When PtTi2S4Se2 (P-3m1) is calculated with rev-vdW-DF2, the density of states within about 0.2 eV of the Fermi energy is 0.191 states/eV per atom.
When PbFCl-type samarium oxychloride is calculated with GGA-PBEsol, the density of states within about 0.2 eV of the Fermi energy is 2.390 states/eV per atom, the degree of spin polarisation around EF is 100 % and the largest atomic spin magnetic moment is 4.971 μB.
When Ga3P2As (Imm2) is calculated with LDA, the volume is 21 Å3/atom.
When ReMo3S8 (Pmm2) ((010) biaxial strain, ε = +1%) is calculated with PBE+D3(BJ), the unit cell dimension a is 3.165 Å, the length of lattice vector b is 11.99 Å, the c is 5.504 Å, the D_calc is 5.806 g/cm3, the mean distance to the closest neighbouring atom is 2.396 Å and the min. Mo–1NN distance is 2.400 Å.
We ran GGA-PBEsol on tantala (Cmmm) ((100) biaxial strain, ε = -2%) and found that its volume is 13 Å3/atom. When unstrained Ta2O5 (Pmmm) is measured, the volume is 12.73 Å³/atom (diffraction).
When CuPt-ordered GaAlAs2 (R3m) is calculated with r2SCAN+D4, the modulus of rigidity (Hill average) is 46.55 GPa, the E_Hill is 116.0 GPa, the ν (Hill average) is 0.247, the hardness (Vickers, empirical estimate) is 7.028 GPa and the polycrystalline longitudinal elastic wave velocity vl is 5.525 km/s.
When NbSi2CGe2 (P3m1) is calculated with GGA-PBEsol, the density of states within about 0.2 eV of the Fermi energy is 0.411 states/eV per atom.
When Ag2AuSn (P3m1) (+1.5% biaxial strain in the (0001) plane) is calculated with RPBE, the density of states within about 0.2 eV of the Fermi energy is 0.347 states/eV per atom and the Fermi velocity averaged over the Fermi surface is 9.942 10⁵ m/s.
When SnGe3 (P3m1) (+1.6% biaxial strain in the (0001) plane) is calculated with GGA-PBEsol, the density of states within about 0.2 eV of the Fermi energy is 0.089 states/eV per atom, the E(ε) − E(0) is 5.304 meV per atom and the average of the two in-plane principal stresses (tension taken as positive) is 2.099 GPa.
We ran MACE-MPA-0 (machine-learned potential) on CrRb3F6 (I4/mmm) (remark: without LO-TO splitting) and found that its highest Γ-point phonon frequency is 489 cm^-1.
When CoNi4Si10 (R-3m) is calculated with GGA-PBE, the density of states within about 0.4 eV of the Fermi energy is 0.245 states/eV per atom.
We ran r²SCAN on Co3CdCs4F12 (C2) and found that its net magnetic moment μ is 0.1 μ_B/atom.